DFT results

crystal  symmetry  case  functional  volume [Å³/atom]  expt.
tetragonal Sr2ZrTiO6  I4/m, No. 87  -  GGA-PBEsol  12.7  -
orthorhombic SnSi2O6  C222, No. 21  -  MACE-MPA-0 (machine-learned potential)  16.5  -
rhombohedral BiInCr2O6  R3, No. 146  -  PBE+U  12.1  -
orthorhombic FePtNi6  Pmm2, No. 25  +0.5% (001) biaxial strain  PET-OMat-S (machine-learned potential)  11.7  -
TaVCN  Pmm2  +0.75% uniaxial strain along [100]  r²SCAN  10.1  -
Sc2GaAlO6  Cm  +1.5% uniaxial strain along [100]  SevenNet-0 (machine-learned potential)  11.4  -
trigonal BiAsPI  P3m1, No. 156  P = 2 GPa  PBE+D3  26.3  -
YAl5N6  P-3m1  -  PET-OMat-S+D3(BJ) (machine-learned potential)  9.2  -
trigonal CdZn2Te3  P3m1, No. 156  [1-100] axis strained uniaxially by +2%  LDA  29.7  -
CoNiCuAl3  Cmcm  at 3 GPa  r²SCAN  12.0  -
Co4GeSi3  R3  +2% uniaxial strain along [11-20]  GGA-PBEsol  11.1  -
monoclinic AlTaO4  C2/m, No. 12  -  GGA-PBE  12.1  volume 11.73 Å³/atom (diffraction)
monoclinic MnFe7  P2/m, No. 10  +1% (001) biaxial strain  MEAM (force field)  11.9  -
CsCl-type YMg  -  -  optB86b-vdW  26.8  volume 27.20 Å³/atom (diffraction)
CdSe  P63/mmc  -  PBE+D3(BJ)  27.3  CdSe (P63mc): volume 28.05 Å³/atom (diffraction)
rhombohedral Cd4ZnO5  R-3m, No. 166  +0.8% (0001) biaxial strain  LDA  12.1  -
monoclinic Pt2CoNiSi4  Pm, No. 6  P = 12 GPa  PET-OMat-S (machine-learned potential)  12.9  -
rhombohedral TaZrCN  R3m, No. 160  -  GGA-PBEsol  11.5  -
rhombohedral Fe3PtNi4  R-3m, No. 166  +2.25% (0001) biaxial strain  MACE-MPA-0 (machine-learned potential)  12.4  -
h-BN  P6_3/mmc, No. 194  [11-20] axis strained uniaxially by +1.2%  GFN1-xTB (tight binding)  9.3  unstrained BN (P63/mmc): volume 9.04 Å³/atom (diffraction)
hexagonal CaCdPb  P-62m, No. 189  -  GGA-PBEsol  26.8  -
SnSiO4  Cmmm  +2% biaxial strain in the (001) plane  rigid-ion Morse (force field)  10.3  -
trigonal V2N  P-3m1, No. 164  -  GGA-PBEsol  10.3  -
rhombohedral PbGeSTe  R3m, No. 160  -  GGA-PBEsol  26.0  -